When bulk PbS0.5Se0.5 (alloy, Fm-3m) is measured, the band gap is 0.33 eV (300 K).
Q: What does HSE06@PBE give for the (100) face of ordered PbS0.5Se0.5 in #129 (4.3 Å film)?
A: The theoretical band-gap energy is 2.2 eV.

Task: estimate the GGA-PBE result for ordered Sn0.25Si0.75C in #156.
Answer: theoretical band-gap energy 1.1 eV

Measurements on bulk SiO2 (amorphous) find a band gap of 8.8 eV (photoconductivity threshold taken as the gap).
Task: estimate the HSE06@PBE result for the (001) surface of alpha-cristobalite SiO2 in P41212 (5.3 Å film).
Answer: theoretical band-gap energy 5.2 eV

In experiments on In2S3 (I41/amd), the band gap is 2.12 eV (powder, optical characterisation).
Q: What does HSE06@PBE give for In2S3 (indium sulfide) in #167?
A: The theoretical band-gap energy is 1.4 eV.

Task: estimate the revPBE result for Sc4AlGaN6 (scandium aluminum gallium nitride) in #8.
Answer: theoretical band-gap energy 1.1 eV

In experiments on bulk ScP (Fm-3m), the band gap is 1.1 eV (p to d gap).
Q: What does GGA-PBEsol give for the (001) face of B1 scandium phosphide (15.8 Å film)?
A: The theoretical band-gap energy is 0.0 eV.

Task: estimate the GGA-PBE result for AgAs2 (silver arsenide) in #58.
Answer: theoretical band-gap energy 0.0 eV

Task: estimate the r²SCAN result for La3Sc in Pm-3m.
Answer: theoretical band-gap energy 0.0 eV